First-principles data

1. ZrZnN₂ (#33): HSE06 hybrid DFT calculated band gap 3.7 eV
2. BiMoO4 (Cmcm): r2SCAN meta-GGA K0 136 GPa
3. KLaSiC₄N₈ (#18): r2SCAN+rVV10 D_calc 2.49 g/cc, ΔE vs. competing phases 42 meV atom⁻¹, E_coh 5.91 eV/atom
4. Zn₃NiTi (#129): r2SCAN meta-GGA net spin moment 0.0 Bohr magnetons per atom
5. TaAu3 (P4/nmm): r2SCAN meta-GGA energy width of the hyperbolic regime 0.00 eV, C* value in CIELAB colour space 5.1, CIELAB lightness 80, a* 5, b* 2, minimum plasma energy over polarizations 4.10 eV
6. In₃Cu₂La₃(001) surface (#63): r2SCAN meta-GGA surface energy σ 0.8 J m⁻²
7. GaPtTi (#194): r2SCAN meta-GGA formation enthalpy -0.9 eV/atom
8. Sc₃AsTe₃ (#11), temperature: 300, grain: 20: Boltzmann equation in PET-MAD, on a structure that the potential relaxed and DFT didn't (remark: without scattering by electrons) lattice thermal conductivity along the b axis at 300 K from the Boltzmann transport equation with a machine-learning potential 5.17 W/(m·K), c-axis lattice thermal conductivity at 300 K from the Boltzmann transport equation with a machine-learned potential 3.28 W/(m·K), average lattice thermal conductivity at 300 K for a grain size of 20 nm (BTE, machine-learning potential) 1.43 W/(m·K)
9. Na2Mg5Si4O14 (P-1): r2SCAN+U shear modulus 57 GPa, elastic modulus 140 GPa
10. AlGa₃N₄ (#8): r2SCAN meta-GGA formation enthalpy -0.9 eV/atom
11. TiPr₂O₅ (#62): r2SCAN+rVV10 K0 138 GPa
12. InSnBr3 (R3c), (0001) surface: r2SCAN+rVV10 surface energy σ 0.2 J m⁻²
13. Ti₃O₅ (#12): r2SCAN meta-GGA (remark: the magnetic order is undecided) largest site-resolved magnetic moment 0.42 μB, μ_0M_s 0.00 T, spin polarization ratio at the Fermi energy (absolute value) 0.00 %, ferromagnetic stabilization energy relative to the lowest competing magnetic order -6 meV per magnetic atom
14. Mg₄TeSe₂S (#31), temperature: 600, bands: hse06, carriers: holes, doping: 19: strained cells' stresses (r2SCAN) P-wave modulus (AMSET input) 71 GPa
15. NbMoS4 (R3m): rev-vdW-DF2 net spin moment 0.0 Bohr magnetons per atom
16. VMg₄O₅ (#87): r2SCAN+U thermal-conductivity-weighted median phonon mean free path Λ50 at 300 K (Boltzmann transport, r2SCAN with Hubbard U) 71.1 nm, four-phonon contribution to the total scattering rate of heat-carrying phonons at 300 K (BTE, r2SCAN+U) 6.3 %
17. Pd₂Rh₇La₃(101̄1) surface (#166): r2SCAN meta-GGA surface energy σ 1.6 J m⁻²
18. Y2Zr2N3 (R-3m): r2SCAN meta-GGA D_calc 6.21 g/cc, ΔE vs. competing phases 107 meV atom⁻¹, E_coh 6.46 eV/atom, density of states at the Fermi level 0.55 per eV per atom
19. Al₆PtTb₂Si₄ (#166): r2SCAN meta-GGA (remark: 4f moments left out) net spin moment 0.0 Bohr magnetons per atom
20. CaYAlSiO6 (Pc): Boltzmann equation in r2SCAN fraction of the phonon thermal conductivity carried by interband tunneling at 300 K (r2SCAN BTE) 16.63 %, max/min LTC anisotropy at 300 K (DFT-r2SCAN + BTE) 1.15, lowest directional κL at 300 K (r2SCAN, phonon BTE) 5.33 W/(m·K), mean relative phonon linewidth at 300 K (BTE, r2SCAN) 2.44 %, κl,avg at T = 300 K (r²SCAN) 5.79 W/(m·K)
21. L12 Rh₃Ta: r2SCAN, at 300 K with vibrations r2SCAN volume at 300 K including vibrational effects 14.53 Å^3/atom; vs measured: volume = 14.38 Å³/atom (diffraction)
22. Ba2CaUO6 (P21/c): r2SCAN meta-GGA maximum over directions of the r2SCAN lattice thermal conductivity (LTC) at 300 K 1.60 W/(m·K)
23. orthorhombic Ba2SiO4 (Pnma): r2SCAN+rVV10 D_calc 5.53 g/cc, ΔE vs. competing phases -83 meV atom⁻¹, E_coh 6.28 eV/atom; vs measured: density = 5.4 g/cm³
24. CsK(ClO4)2 (R-3m), (20-25) surface: r2SCAN meta-GGA surface energy σ 0.2 J m⁻²
25. Hf₂Cs₂O₅ (#12): r2SCAN0 mean atomic volume 20 Å^3/atom
26. Al₅In₃O₁₂ (#230): HSE06 hybrid DFT calculated direct band gap 4.32 eV, D_calc 5.40 g/cc, ΔE vs. competing phases 58 meV atom⁻¹
27. Y₃Gd₅O₁₂(101) surface (#24): r2SCAN meta-GGA surface energy σ 1.3 J m⁻²
28. Ni2GaAl2 (P-3m1), (11-20) surface, no spin: GGA-PBEsol E_vac − EF 4.8 eV
29. SrUO4 (R-3m): HSE06 hybrid DFT mean atomic volume 14 Å^3/atom
30. Y2Te3 (Fddd): r2SCAN+rVV10 formation enthalpy -1.7 eV/atom
31. Pb₃BaTe₄ (#166): r2SCAN+rVV10 D_calc 7.25 g/cc, ΔE vs. competing phases 23 meV atom⁻¹, E_coh 3.57 eV/atom
32. Al₂Cu₂Se₃S (#5): r2SCAN with independent particles and HSE06's gap, where absorption reaches 1 per μm threshold energy hν for an absorption coefficient of 1 per micron 2.64 eV